Simulation summary

Compound, Space group, Theory, Cell volume per atom [Å³ per atom], lab value
Cd2GeO4, No. 12, GGA-PBEsol, 11.7, Cd2GeO4 (Pnma): volume = 13.54 Å³/atom (diffraction)
RuPt2Zn, No. 119, rev-vdW-DF2, 14.5, -